Q: What does DFT (PBEsol) give for HfZrO4 in Pc (+0.5% biaxial strain in the (010) plane) (remark: without LO-TO splitting)?
A: The highest phonon wavenumber at q = 0 (without LO–TO splitting) is 746 cm⁻¹.

Task: estimate the DFT (PBE) result for TiO$_{2}$-II (-0.8% [001] uniaxial strain) (remark: without LO-TO splitting).
Answer: highest phonon wavenumber at q = 0 (without LO–TO splitting) 786 cm⁻¹
When unstrained TiO2 (P42/mnm) is measured, the highest zone-centre phonon is 828 cm⁻¹ (300 K, polarised Raman).

Task: estimate the MACE-MPA-0 (machine-learned potential) result for Cd$_{2}$SnCuO$_{4}$ in P4mm, tetragonal (remark: doubtful: it relaxed to a cell whose proportions differ from the given one's by over 8%; without LO-TO splitting).
Answer: highest phonon wavenumber at q = 0 (without LO–TO splitting) 499 cm⁻¹

Q: What does DFT (r2SCAN) give for hcp Cu in P63/mmc (remark: without LO-TO splitting)?
A: The highest phonon wavenumber at q = 0 (without LO–TO splitting) is 258 cm⁻¹.

Q: What does MACE-MPA-0 (machine-learned potential) give for Sr$_{2}$TiSnO$_{6}$ in P4/mmm, tetragonal (constrained to the Ba$_{2}$TiSnO$_{6}$ lattice) (remark: without LO-TO splitting)?
A: The highest phonon wavenumber at q = 0 (without LO–TO splitting) is 673 cm⁻¹.

Q: What does DFT (LDA) give for TiSnS4 in P-3m1 (-1.6% biaxial strain in the (0001) plane) (remark: without LO-TO splitting)?
A: The highest phonon wavenumber at q = 0 (without LO–TO splitting) is 385 cm⁻¹.

Q: What does PBE+D3(BJ) give for Ga4Te2SeS in Cm (remark: without LO-TO splitting)?
A: The highest phonon wavenumber at q = 0 (without LO–TO splitting) is 309 cm⁻¹.

Q: What does PET-OMat-S (machine-learned potential) give for MgZrHg$_{6}$ in P-6m2, hexagonal (remark: without LO-TO splitting)?
A: The highest phonon wavenumber at q = 0 (without LO–TO splitting) is 173 cm⁻¹.